Computed values

Crystal; Symmetry; System; Theory; Remark; Calculated band gap [eV]; measured
Se; P3121; +2% uniaxial strain along [0001], other dimensions held; PBE+D3(BJ); -; 0.27; unstrained Se (hexagonal selenium, P3121): band gap 1.8 eV (quoted experimental value)
SnSi9; No. 44; -; PBE0@PBE; doubtful: the step to a band edge, which was taken from another method's bands, may not hold here; 1.34; -